Q: What does WC give for BeGeN2 (space group I-42d)?
A: The computed min. direct gap is 3.233 eV.
When BeGeN2 (Pmc21) is measured, the band gap is 4.9 eV (powder, diffuse reflectance).

Task: estimate the r2SCAN result for N3 Ti2 Y1 (space group #164).
Answer: density ρ 5.740 g cm⁻³, mean nearest-neighbour distance 2.187 Å, length of lattice vector a 3.131 Å, lattice constant c 7.726 Å and mean distance between the titanium site and the 6 closest atoms 2.156 Å